Calculated properties

SevenNet-l3i5 (machine-learned potential) predicts that the (1 1 0) surface of tetragonal Y5Ru4Ni in #123 (7.1 Å film) has a surface energy of 1.06 J/m2. vdW-DF3-opt1 predicts that Ba(Ti) in cubic Ti3Sn in #221 (1 in 24) has a substitution energy of 2.82 eV. PBEsol predicts that the (1 1 0) surface of orthorhombic AuGa in #62 (7.8 Å film) has a surface energy of 0.94 J/m2. PBEsol+U predicts that orthorhombic Cs3VO2S2 in #44 has a mean electron effective mass of 1.68 m_e. BLYP gives Cr(Hf) in tetragonal Hf2Si in #140 (1 in 16) a density of states within about 0.4 eV of the Fermi level of 0.506 states/eV per atom. HSE12 predicts that the (1 0 1) surface of tetragonal SrGaAlSe4 in #125 (4.8 Å film) (remark: doubtful: it includes the strain energy of another functional's geometry) has a surface energy of 0.28 J/m2. LDA gives the (1 1 0) surface of monoclinic Cu7Al3 in #12 (7.1 Å film) (remark: doubtful: it includes the strain energy of another functional's geometry) a surface energy of 1.90 J/m2. HSE06 predicts that neutral Va(C) in orthorhombic V3SiC in #62 (40-atom cell, from the pure elements) (remark: doubtful: it includes the strain energy of another functional's geometry) has a formation energy of 2.13 eV. LDA gives neutral v(O) (site 1 of 4) in triclinic AlSeO4F in #2 (28-atom cell, from the pure elements) (remark: doubtful: it includes the strain energy of another functional's geometry) a formation energy of 1.13 eV. PBEsol predicts that Ni substituting for Au (site 1 of 3) in Sr2MgAu4Ge3 in P-4m2 (1 in 16) has a substitution energy of 0.19 eV. PBEsol gives the (11-20) surface of rhombohedral Co2AgCu in #166 (3.9 Å film) a net magnetic moment of 0.91 μB/atom. r²SCAN gives Hf(V) (site 1 of 2) in tetragonal Ta3NbV2C6 in #99 (1 in 8) a lattice constant a of 3.118 Å, a lattice constant c of 13.16 Å, a mean distance from the doped site to its 6 nearest neighbours of 2.241 Å and a change in volume per atom of 1.259 %. rMS-RPBEl predicts that neutral v(Hf) in cubic HfFe2Ge in #225 (32-atom cell, from the pure elements) (remark: doubtful: it includes the strain energy of another functional's geometry) has a formation energy of 5.69 eV. r2SCAN+D3(BJ)-ATM gives a neutral Cd interstitial in Cd2SnO4 in Pbam (28-atom cell, from the pure elements) a formation energy of 4.51 eV. HSE06 predicts that tetragonal Ag4Zn5Al in #123 (remark: doubtful: it includes the strain energy of another functional's geometry) has a formation energy of 0.00 eV/atom. PBEsol predicts that the (1 1 0) surface of cubic RuCuZn2 in #225 (8.3 Å film) has a work function of 4.71 eV. PBEsol gives the (1 0 0) surface of tetragonal Ta5Mo4 in #139 (19.3 Å film) a density of states within about 0.2 eV of the Fermi level of 0.794 states/eV per atom. As measured, ScN (rock salt, Fm-3m) has a band gap of 1.2 eV (ARPES). optB86b-vdW predicts that zinc-blende ScN in #216 has a calculated band gap of 2.39 eV. LDA predicts that a sheet of HgTeSe2 has an electron affinity of 4.20 eV. SevenNet-0 (machine-learned potential) gives the (0 1 0) surface of monoclinic LaNbO4 in #13 (5.7 Å film) a surface energy of 0.76 J/m2. vdW-DF2 gives Ni(Cu) in tetragonal Au5CuBi in #123 (1 in 4) (remark: doubtful: it includes the strain energy of another functional's geometry) a substitution energy of 0.49 eV. LDA gives the (1 1 0) surface of orthorhombic YPd2Ga in #62 (7.6 Å film) a density of states within about 0.2 eV of the Fermi level of 0.533 states/eV per atom. HSE06 predicts that the (100) surface of InAl2As3 in Pmn21 (4.1 Å film) has a calculated band gap of 2.50 eV. TM predicts that a sheet of Sn3TeSe8 in R-3m (1 layer) has an electron affinity of 5.09 eV. BEEF-vdW gives the (11-20) surface of trigonal PdNi3In6 in #156 (8.8 Å film) (remark: doubtful: it includes the strain energy of another functional's geometry) a surface energy of 0.81 J/m2. PET-OMAD-S (machine-learned potential) predicts that triclinic Sc4Mo4B5C in #1 has a bulk modulus of 130 GPa. PET-OMAD-S (machine-learned potential) predicts that orthorhombic Pt8Au in #71 has a volume of 15.2 Å³/atom. PET-OMat-S (machine-learned potential) predicts that rhombohedral Co3Ni2Cu3 in #160 has a formation energy of 0.06 eV/atom. PBEsol predicts that the (1 1 0) surface of tetragonal HfMoSi4 in #123 (6.8 Å film) has a density of states within about 0.2 eV of the Fermi level of 0.656 states/eV per atom. PBEsol gives hexagonal La3CSb in #194 a density of states within about 0.4 eV of the Fermi level of 0.795 states/eV per atom. r²SCAN predicts that tetragonal KNaAl2Si2 in #99 has a calculated gap between filled and empty levels of 0.000 eV. r²SCAN gives Ti8Co2PdSb4 in C2 a density of states within about 0.4 eV of the Fermi level of 0.855 states/eV per atom.